Calculated properties

With GGA-PBEsol, we obtain for LaBiFe2O6 (space group R32) (at 7.5 GPa) (remark: doubtful) a net magnetic moment μ of 0.60 μB/atom.
Calculations on SnAu₂MgSe₄ (space group C2/m) with GGA-PBE yield a cell volume per atom of 24.3 Å^3/atom.
Calculations on a sheet of PtSSe with GGA-PBEsol yield a calculated E_gap of 1.51 eV.
With PBE+U, we obtain for MnCsAs₃O₉ (space group R3) a net magnetic moment μ of 0.00 μB/atom.
With MACE-MPA-0 (machine-learned potential), we obtain for scandium(III) nitride (ScN) (space group Fm3̄m) (uniaxial [111] strain of +1%) a strain energy of 1.452 meV atom⁻¹ and a σ (uniaxial, tension positive) of 4.039 GPa.
Calculations on a 2D form of niobium(IV) selenide (NbSe₂) with DFT-LDA (remark: without LO-TO splitting) yield a highest optical phonon frequency at Γ of 298 1/cm.
Calculations on wurtzite CdSe (space group P63mc) (-0.8% biaxial strain in the (11-20) plane) with PET-OMAD-S (machine-learned potential) yield a cell volume per atom of 28.0 Å^3/atom. When unstrained CdSe (P63mc) is measured, the volume is 28.05 Å³/atom (diffraction).
Calculations on 4H-metallic silver (space group P6₃/mmc) with GGA-PBEsol yield a density of electronic states g(E) within roughly 0.2 eV on either side of the Fermi level of 0.273 states/eV per atom.
Calculations on W₅V₂N₇ (space group Amm2) (+4.5% [010]/[001] shear strain) with GGA-PBE yield an avg. NN distance r_NN of 2.142 Å, a minimum distance from V to its nearest neighbors of 2.127 Å and a distance from vanadium to the furthest atom in its first coordination sphere of 2.175 Å.
Calculations on WTiO₅ (space group I4mm) (lattice fixed to that of SnWO₅) with r²SCAN (remark: doubtful) yield a conduction-band effective mass of 0.44 mₑ.
Calculations on Zr₃HfSi₄ (space group Pm) with PET-MAD-S 1.6 (machine-learned potential) yield a modulus of rigidity (Hill average) of 90.07 GPa and a polycrystalline Young's modulus (Hill) of 220.0 GPa.
Calculations on MoCrO4 (space group Cmm2) (-1% uniaxial strain along [100]) with GGA-PBE yield a distance from oxygen to the furthest atom in its first coordination sphere of 2.012 Å and a mean lateral strain ε_lat of 0.242 %.
With GGA-PBEsol, we obtain for CoPdSi2 (space group P21) (-1.5% biaxial strain in the (001) plane) a density of electronic states g(E) within roughly 0.2 eV on either side of the Fermi level of 0.410 states/eV per atom, a strain energy of 3.766 meV atom⁻¹ and a half-trace of the in-plane stress tensor (compression negative) of -3.213 GPa.
Calculations on BiYTe₃ (space group R3m) (-0.8% equibiaxial strain in (0001)) with GGA-PBE yield a calculated E_g^dir of 0.967 eV.
With GFN1-xTB (tight binding), we obtain for CuPt-ordered InAlP2 (space group R3m) an energy relative to the P3m1 ordering with 17% unlike pairs of -106.3 meV atom⁻¹.
Calculations on hcp iridium (space group P6₃/mmc) (-3% equibiaxial strain in (0001)) with GGA-PBE yield a density of electronic states g(E) within roughly 0.2 eV on either side of the Fermi level of 1.158 states/eV per atom, an average Fermi velocity of 5.702 10⁵ m/s, a strain energy of 53.81 meV atom⁻¹ and a half-trace of the in-plane stress tensor (compression negative) of -22.10 GPa.
With GGA-PBEsol, we obtain for Cd₂MgSe₃ (space group P6₃mc) (remark: doubtful: it includes the strain energy of another functional's geometry) a formation energy per atom of -0.75 eV atom⁻¹.
With GGA-PBE, we obtain for rock-salt niobium(IV) carbide (space group Fm3̄m) (+1.6% equibiaxial strain in (001)) a theoretical density of 7.535 g/cc, an avg. NN distance r_NN of 2.229 Å, a minimum distance from Nb to its nearest neighbors of 2.229 Å, a distance from niobium to the furthest atom in its first coordination sphere of 2.277 Å and a relative change in the (001) interplanar spacing of -0.549 %. Experimentally, unstrained NbC (fcc, Fm-3m) has a density of 7.8 g/cm³ (pyrolytic deposit).
With GGA-PBEsol, we obtain for Au₂InN (space group P4/mmm) a formation energy per atom of 0.73 eV atom⁻¹.
Calculations on delta-tungsten mononitride (space group P6̄m2) with GGA-PBEsol yield a density of electronic states g(E) within roughly 0.2 eV on either side of the Fermi level of 0.492 states/eV per atom, an average Fermi velocity of 7.332 10⁵ m/s, a modulus of rigidity (Hill average) of 180.8 GPa, a polycrystalline Young's modulus (Hill) of 472.5 GPa, a relative energy vs. the wurtzite polymorph of -66.98 meV atom⁻¹ and a ν_VRH of 0.306. When WN (phase not stated) is measured, the Young's modulus is 390 GPa (single crystal).
Calculations on ScBi2RuO6 (space group R3) with PET-OMat-S (machine-learned potential) yield a B_0 of 114 GPa.
With HSE06@PBE, we obtain for InGa3P4 (space group Cm) (+3.6% biaxial strain in the (100) plane) a calculated E_gap of 1.31 eV.
Calculations on ZrHfS₄ (space group P3̄m1) (+3% equibiaxial strain in (0001)) with SevenNet-l3i5+D3(BJ) (machine-learned potential) (remark: without LO-TO splitting) yield a highest optical phonon frequency at Γ of 345 1/cm.
Calculations on Ga8Se7S (space group P3m1) with DFT-LDA yield a calculated E_g^dir of 0.553 eV.